Calculated properties

crystal, symmetry, functional, mean atomic volume [A^3/atom], observed
Nb2O5 (niobia), C2, HSE, 13.6, Nb2O5 (C2/c): volume 11.91 Å³/atom (diffraction)
Cs5Ag3Cl4, P-3m1, vdW-DF3-opt2, 37.7, -
SrGe2B2O8, Pnma, r²SCAN, 11.8, "volume 11.79 Å³/atom (293 K, diffraction)"
Zr3SnO8, I-42m, r²SCAN, 11.4, -
ScNiP, Pnma, r²SCAN, 13.8, -
Rb2In4O7, P-31m, r²SCAN, 15.7, -
CaNiO3, R-3c, r²SCAN, 10.0, -
Mg2Ru2Al, I4/mmm, r²SCAN, 15.8, -
LiSrP, P4/nmm, r²SCAN, 21.8, -
Ba2La2Sb3, I213, r²SCAN, 36.6, -
CsAu3S2, P-3m1, r²SCAN, 30.1, volume 28.11 Å³/atom (diffraction)
SrZrN2, R-3m, r²SCAN, 14.6, -
zinc-blende magnesium monosulfide, -, r²SCAN, 22.6, MgS (Fm-3m): volume 17.61 Å³/atom (diffraction)
MoTeS, P63mc, HSE06+D3, 19.4, -
PdO2 (palladium(IV) oxide), Pa-3, r²SCAN, 9.8, -
Pb2HgBr6, P-31m, optB86b-vdW, 33.7, -
Li3Pt3H4, P-3m1, r²SCAN, 9.6, -
K2BeSi4O10, P21/c, r²SCAN, 13.7, -
TiFeRu2, Fm-3m, r²SCAN, 13.8, -
NaNiH2, P4/mmm, r²SCAN, 9.5, -
RbGeBr3 (rubidium germanium tribromide), P21, r²SCAN+rVV10, 33.9, RbGeBr3 (Pna21): volume 34.80 Å³/atom (diffraction)
K2ZnGeS4, P42/nnm, r²SCAN+rVV10, 22.5, -
BaSrSb3, Imm2, r²SCAN+rVV10, 34.1, -
CuZnSb, F-43m, r²SCAN, 18.5, -
SrBe2, P6/mmm, GGA-PBE, 21.1, -
HI3O8, P21/c, r²SCAN+D4, 13.6, "volume 13.78 Å³/atom (299 K, diffraction)"
YAgSe2, I41/amd, HSE, 24.7, -
GaSeCl7, R3m, r²SCAN+D4, 30.7, -
MgCd5Zn2, Amm2, r²SCAN, 19.6, -
LiAlSi3, P3m1, r²SCAN, 18.4, -
Cs2MoCl6 (caesium hexachloromolybdate(IV)), I4/mmm, r²SCAN+rVV10, 29.4, "Cs2MoCl6 (Fm-3m): volume 29.58 Å³/atom (293 K, diffraction)"
Ti3Se3S, P63/m, r²SCAN, 20.7, -